DFT results

Q: What does GGA-PBEsol give for HfCo2Sn (#131) (ferromagnetic)?
A: The atomic volume is 14.8 A^3/atom.
Measurements on HfCo2Sn (Fm-3m) find a volume of 15.03 Å³/atom (diffraction).

Task: estimate the rMS-RPBEl result for Fr3YLu2S6 (#12).
Answer: calculated VBM–CBM gap 2.44 eV